Computed values

| compound | space group | system | functional | remark | result | experiment |
|---|---|---|---|---|---|---|
| EuPtCd | No. 62 | - | PBE+U | - | length of lattice vector a 7.546 Å; b 4.419 Å; cell parameter along the c axis 8.762 Å | a = 7.413 Å (Guinier powder X-ray diffraction, on the paper's own axes) |
| AgMgBO₃ | No. 194 | - | r2SCAN+rVV10 | - | volume 10 Å³ per atom | - |
| WMoSe₄ | - | nanosheet, biaxially strained in plane by +2% | PBE | - | calculated band-gap energy 1.3 eV | - |
| Pb3Zn3TeS2Se3 | P31m | - | PET-OMat-S (machine-learned potential) | - | volume 30 Å³ per atom | - |
| SnSi₂CGe₂ | No. 44 | +4.5% shear, axes [001] and [100] | PBEsol | - | average nearest-neighbor distance 2.218 Å; shortest Sn–neighbor distance in the first coordination shell 2.264 Å; distance from tin to the furthest atom in its first coordination sphere 2.264 Å | - |
| PbSnBr₂I₂ | No. 6 | ε_biax = +2.4% in the (001) plane | r²SCAN | - | calculated Eg^dir 2.151 eV | - |
| TaAs | No. 189 | - | MACE-MPA-0 (machine-learned potential) | - | volume 20 Å³ per atom | - |
| Sn₃Si | No. 156 | - | PBEsol | - | mass density 5.196 g/cm3; average nearest-neighbor distance 2.659 Å; length of lattice vector a 4.406 Å; cell parameter along the c axis 7.302 Å; mean distance d_avg of the 4 nearest atoms from the Sn site 2.736 Å | - |
| wurtzite InSb | No. 186 | - | LDA | - | lowest optical phonon frequency at Γ (imaginary shown as negative) 29.49 1/cm | - |
| CsCl-type MnRh | - | - | PBEsol | - | Debye temperature from elastic wave velocities 436.5 K | - |
| In₄ClI₃ | No. 156 | - | PBE+D3(BJ) | - | mass density 4.918 g/cm3; average nearest-neighbor distance 3.064 Å; length of lattice vector a 4.259 Å; cell parameter along the c axis 18.82 Å; mean distance d_avg of the 7 nearest atoms from the In site 3.430 Å | - |
| Zn₃SeTe₂ | No. 119 | - | LDA | - | directional harmonic mean hole mass ⟨1/mh*⟩⁻¹ 0.182 m_e; shear modulus (VRH average) 26.94 GPa; Young's modulus (Voigt–Reuss–Hill average) 70.32 GPa; single-crystal elastic constant C11 103.6 GPa; single-crystal elastic constant C12 29.24 GPa | - |
| TaCu5 | P6322 | - | rSCAN | - | calculated band-gap energy 0.0 eV | - |
| Li4ZrCO6 | C2 | - | MACE-MPA-0 (machine-learned potential) | without LO-TO splitting | highest Γ-point phonon frequency 1453 1/cm | - |
| Lu₂AgTl | No. 225 | at 4.5 GPa | r²SCAN | - | volume 23 Å³ per atom | - |
| Cr2CN | R-3m | spins alternating (0001) planes | PBEsol | - | largest on-site spin moment 1.679 Bohr magnetons; energy referenced to the state obtained from a ferromagnetic (FM) initial guess 17.51 meV per Cr atom | - |